Simulation summary

Calculations on In substituting for Ni in NiTl2OsO6 (Fm-3m) (1 in 4) with SCAN+rVV10 (remark: not the ground state) yield a computed HOMO-LUMO gap of 0.000 eV.
Calculations on the (100) surface of CdZn4O5 (I-4) (3.7 Å film) with HSE06 yield a computed smallest valence-to-conduction band gap at the same k-point of 2.772 eV.
Calculations on ScCuSe2 (P2/m, monoclinic) with HSE06 (remark: doubtful: it includes the strain energy of another functional's geometry) yield a heat of formation of -1.32 eV atom⁻¹.
Calculations on the (101) surface plane of Ti5Se4 (I4/m, tetragonal) (12.9 Å thin film) with r²SCAN yield a mean nearest-neighbour distance of 2.548 angstrom, a film thickness (nucleus to nucleus) of 11.77 angstrom and a separation of the closest pair of atoms of 2.423 angstrom.
With HSE06+D3, we obtain for a 2D sheet of Sb2SSeTe (Cm, monoclinic) (1L) a computed smallest valence-to-conduction band gap at the same k-point of 1.233 eV.
With r2SCAN+D3(BJ)-ATM, we obtain for Bi_Sn in Mg2SnZnO4 (Pm, monoclinic) (1 out of 4) a computed largest energy gap near the Fermi level of 1.206 eV and a computed HOMO-LUMO gap of 0.000 eV.
With HSEsol, we obtain for Y3CBi (P63/mmc, hexagonal) a computed energy band gap of 0.00 eV.
With MS-B86bl, we obtain for the (110) surface plane of HfZrTi2N4 (P4mm, tetragonal) (11.0 Å thin film) a N(E) within ~0.2 eV of EF of 0.362 states/eV per atom.
With PET-MAD-S 1.6 (machine-learned potential), we obtain for a neutral C vacancy (site 1 of 2) in ZrNb2C3 (Immm) (30-atom cell, from the pure elements) a formation energy of 0.55 eV.
Calculations on the (100) surface plane of CsNaHgTe2 (I-4m2, tetragonal) (7.1 Å thin film) with HSE06 yield a computed energy band gap of 1.12 eV.
With PBEsol, we obtain for Pd substituting for Ga in Cr2GaC MAX phase (P63/mmc) (1 in 8) a N(E) within ~0.4 eV of EF of 0.881 states/eV per atom.
With r²SCAN, we obtain for neutral Va_Zr (site 2 of 3) in HfZr2N3 (P-6m2, hexagonal) (supercell of 48 atoms) an average outward movement of the atoms coordinating the defect site of 0.102 angstrom and a maximum displacement of a host atom from its unrelaxed position of 0.103 angstrom.
Calculations on the (001) surface of Ru2Ni (Cmcm) (10.5 Å film) with HSE06 yield a N(E) within ~0.2 eV of EF of 0.768 states/eV per atom.
With PBEsol, we obtain for neutral Va_Rh (next to 2 Co and 10 Rh) in Rh7Co2 (P-31m, trigonal) (27-atom host supercell, Rh-rich regime) (remark: not the ground state) a formation energy of 2.22 eV.
Calculations on In_Al in G-phase MnAl12 (1 out of 24) with OFR2 (remark: doubtful: it includes the strain energy of another functional's geometry) yield a substitutional energy of 0.67 eV.
Calculations on Mn3FeSn2F12 (C2, monoclinic) with PBEsol yield a heat of formation of -2.14 eV atom⁻¹.
With r²SCAN, we obtain for the (11-20) surface plane of Mg2YPd4Al (R-3m, rhombohedral) (11.3 Å thin film) a N(E) within ~0.2 eV of EF of 0.456 states/eV per atom.
With HSE06, we obtain for Br_S (site 2 of 3) in wurtzite-stannite Cu2HgGeS4 (1 out of 16) a computed HOMO-LUMO gap of 0.000 eV.
With r²SCAN, we obtain for neutral Si_Rh in SrRh2SiAs (I4mm, tetragonal) (supercell size: 25 atoms, reference: pure elements) a formation energy of 2.37 eV.
Measurements on undoped YN (Fm-3m) find a band gap of 1.5 eV. Calculations on Sc_Y in rock-salt yttrium nitride (Fm-3m, cubic) (1 out of 16) with MS-B86bl yield a computed largest energy gap near the Fermi level of 0.402 eV and a computed HOMO-LUMO gap of 0.402 eV.
With PET-MAD-S 1.6 (machine-learned potential), we obtain for neutral Pt_Zn in Mg5Pt4Zn4 (P-1, triclinic) (supercell size: 26 atoms, reference: pure elements) a formation energy of -0.30 eV.
With LDA, we obtain for NiAs-type SnCu a N(E) within ~0.4 eV of EF of 0.319 states/eV per atom.
Calculations on NiS6F2 (P-1, triclinic) with LDA yield a heat of formation of -0.71 eV atom⁻¹.
Calculations on the (100) surface of LiAg3Cl4 (I-42m) (14.5 Å film) with WC yield an E_vac − E_VBM of 7.37 eV.
With PBEsol, we obtain for CsKMnCl4Br2 (I-4m2, tetragonal) a maximum local spin moment of 2.878 μB, a magnetocrystalline anisotropy energy (MAE, easy axis positive) of -0.054 meV/atom, a MCA energy density (+ easy axis, − easy plane) of -0.306 MJ/m³, a μ_orb of the most magnetic element of -0.005 μB and a mixing enthalpy with respect to I4/mmm K2MnCl4Br2 and I4/mmm Cs2MnCl4Br2 of 6.032 meV/atom.
Calculations on the (110) surface plane of Ta2MoFe (Fm-3m, cubic) (6.6 Å thin film) with LDA (remark: doubtful) yield a work function φ of 4.87 eV.
Calculations on HfTiAg2 (P4mm, tetragonal) with rev-vdW-DF2 (remark: doubtful: it includes the strain energy of another functional's geometry) yield a heat of formation of -0.11 eV atom⁻¹.
With r²SCAN, we obtain for yttrium iridate (Y2Ir2O7) (Fd-3m, cubic) a N(E) within ~0.4 eV of EF of 0.416 states/eV per atom, a G_VRH of 82.96 GPa, a Young's modulus (Voigt–Reuss–Hill average) of 220.9 GPa, a stiffness matrix element C11 of 342.6 GPa, a stiffness matrix element C12 of 156.3 GPa and a stiffness matrix element C44 of 76.78 GPa.
As measured, undoped Ta2O5 (Amm2) has a band gap of 4.0 eV (powder, diffuse reflectance). With PBE0, we obtain for Ce substituting for Ta in Ta2O5 (Pmmn) (25% Ce) (remark: doubtful: the moment doesn't fit the electron count, so bands are partly filled on this k-mesh) a computed largest energy gap near the Fermi level of 2.277 eV, a computed HOMO-LUMO gap of 0.000 eV, a total spin magnetic moment of the cell of 0.875 μB and a maximum local spin moment of 0.393 μB.
Calculations on Sn_Sb in MgCuSb (Pnma, orthorhombic) (1 out of 16) with r²SCAN yield a cell parameter a of 7.336 angstrom, a cell parameter along the b axis of 4.264 angstrom, a unit-cell parameter c of 7.478 angstrom, an average distance from the dopant site to its 9 nearest neighbors of 2.833 angstrom and a volume change per atom of -0.197 %.
Calculations on Ir5RhAl6 (Cmmm) with r²SCAN yield a N(E) within ~0.4 eV of EF of 0.287 states/eV per atom.
With WC, we obtain for the (110) surface plane of FeBi2F8 (C2/m, monoclinic) (11.5 Å thin film) (remark: doubtful: it includes the strain energy of another functional's geometry) a surface energy σ of 0.76 J/m^2.